chalcopyrite CuInTe2: calculated and measured properties

Poisson's ratio
- calculated, revPBE: 0.289
- calculated, r²SCAN+rVV10: 0.317
- calculated, GGA-PBEsol: 0.32
- calculated, LDA: 0.323
- calculated, PET-OMAD-S+D3(BJ) (machine-learned potential): 0.353
- calculated, optB88-vdW: 0.318
- calculated, RPBE: 0.284
- calculated, HSE06: 0.298
- calculated, r²SCAN: 0.306
- calculated, HSEsol: 0.31
- calculated, HSE06+D3: 0.324
- calculated, GGA-PBE: 0.302
- calculated, LAK: 0.289
- calculated, PBE0: 0.299
- measured: 0.313

Density
- calculated, rev-vdW-DF2: 5.86 g/cm³
- calculated, HSEsol: 6.11 g/cm³
- calculated, HSE06+D3: 6.21 g/cm³
- calculated, r²SCAN: 5.94 g/cm³
- calculated, r²SCAN+rVV10: 6.04 g/cm³
- calculated, HSE06: 5.89 g/cm³
- calculated, GGA-PBEsol: 6.079 g/cm³
- calculated, r²SCANh: 5.96 g/cm³
- calculated, GGA-PBE: 5.75 g/cm³
- calculated, LDA: 6.336 g/cm³
- measured: 6.1 g/cm³ (chalcopyrite)

Longitudinal speed of sound
- calculated, AM05: 3.56 km/s
- calculated, CHGNet 0.3.0 (machine-learned potential): 2.743 km/s
- calculated, LDA: 3.7 km/s
- calculated, vdW-DF3-opt2: 3.48 km/s
- calculated, r²SCAN+D4: 3.65 km/s
- calculated, GGA-PBE: 3.46 km/s
- calculated, r²SCAN: 3.63 km/s
- calculated, MS2: 3.61 km/s
- calculated, rVV10: 3.44 km/s
- calculated, BEEF-vdW: 3.33 km/s
- calculated, rev-vdW-DF2: 3.46 km/s
- calculated, vdW-DF2: 3.21 km/s
- calculated, r²SCAN+D3: 3.66 km/s
- calculated, PET-OMAD-S (machine-learned potential): 3.467 km/s
- measured: 3.52 km/s (at room temperature, by ultrasonic pulse-echo, on a polycrystal)
- measured: 3.516 km/s (polycrystal, 295 K, ultrasonic pulse-echo)